| Formula | Space group | System | Functional | Remark | Result | expt. |
|---|---|---|---|---|---|---|
| ordered In0.25Al0.5Ga0.25P | Pmm2, #25 | - | GGA-PBEsol | - | highest phonon frequency at q = 0 for the cell used in the calculation 431.3 cm-1; ΔE_mix vs. Pmm2 InGa3P4 and Pmm2 InAl3P4 0.172 meV/atom | - |
| MgNaSb | P4/nmm, #129 | - | r²SCAN | - | cell parameter a 4.639 Å; lattice constant c 7.635 Å; density 3.417 g/cm³; mean nearest-neighbor separation 2.989 Å | a = 4.653, c = 7.64 Å (diffraction) |
| L12 Mn3Ge | Pm-3m, #221 | under biaxial strain of -1% in the (001) plane | r²SCAN | - | atomic volume 13.4 Å³/atom | - |
| BaHCl2 | P2/m, #10 | - | PET-OMat-S (machine-learned potential) | - | G_Hill 9.89 GPa; polycrystalline Young's modulus (Hill) 26.56 GPa; highest phonon frequency at q = 0 for the cell used in the calculation 4274 cm-1; Poisson's ratio from the Hill-averaged bulk and shear moduli 0.343; aggregate compressional wave velocity VP 3.505 km/s; vt (polycrystal) 1.715 km/s | - |
| In2ScYN4 | P4mm, #99 | - | r²SCAN | - | effective mass of electrons 0.34 m_0 | - |
| tetragonal GaAgS2 | - | under biaxial strain of -3% in the (110) plane | r²SCAN | - | lowest zone-centre optic mode frequency (negative when imaginary) 24.54 cm-1 | - |
| PtCuMo | I4mm, #107 | - | rSCAN | doubtful: it includes the strain energy of another functional's geometry | E_form -0.09 eV atom⁻¹ | - |
| Y8Si5C | I-4, #82 | under biaxial strain of +2.4% in the (001) plane | HSEsol | - | mean density of states in a window of roughly ±0.4 eV centred on EF 0.272 states/eV per atom; E_strained − E_unstrained 14.98 meV/atom; mean biaxial stress (tension positive) 4.165 GPa | - |
| LaOBr | P4/nmm, #129 | - | HSE | doubtful: it relaxed to a cell whose proportions differ from the given one's by over 8% | lowest zone-centre optic mode frequency (negative when imaginary) 74.44 cm-1 | - |
| GaAl3In2P4Sb2 | Cm, #8 | - | GGA-PBEsol | - | atomic volume 24.6 Å³/atom | - |
| Al2Mg6N | Fm-3m, #225 | - | r²SCAN | - | mean density of states in a window of roughly ±0.2 eV centred on EF 0.414 states/eV per atom | - |
| ordered Ta0.5Nb0.5Ru3 | P4/mmm, #123 | - | PET-OMAD-S (machine-learned potential) | - | G_Hill 121.0 GPa; polycrystalline Young's modulus (Hill) 317.4 GPa; second-order elastic constant C11 385.6 GPa; second-order elastic constant C12 227.3 GPa; second-order elastic constant C13 227.2 GPa; second-order elastic constant C33 384.8 GPa | - |
| Mg4ZnO5 | I4/m | - | r²SCAN | - | cell parameter a 6.663 Å; lattice constant c 4.208 Å; density 4.313 g/cm³; mean nearest-neighbor separation 2.088 Å; shortest Zn nearest-neighbour distance 2.104 Å; longest Zn bond length in the first coordination shell 2.141 Å | - |
| Mg2RuAl | P63/mmc | - | r²SCAN | - | density 4.186 g/cm³; mean nearest-neighbor separation 2.671 Å; cell parameter a 4.336 Å; lattice constant c 8.610 Å; average of the 3 shortest interatomic distances from the Al site 2.503 Å | - |
| AgCuSrBa | F-43m, #216 | - | HSE | - | mean density of states in a window of roughly ±0.2 eV centred on EF 0.723 states/eV per atom; average Fermi velocity 5.209 10⁵ m/s; G_Hill 12.99 GPa; polycrystalline Young's modulus (Hill) 32.98 GPa; second-order elastic constant C11 42.58 GPa; second-order elastic constant C12 14.46 GPa | - |
| Zn2PdY3 | P-3m1, #164 | - | r²SCAN | - | atomic volume 22.2 Å³/atom | - |